Formula; Space group; Method; Average volume per atom [Å^3/atom]; expt.
Dy7Co4InGe12; P4/m; r²SCAN; 18; volume 18.66 Å³/atom (293 K, diffraction)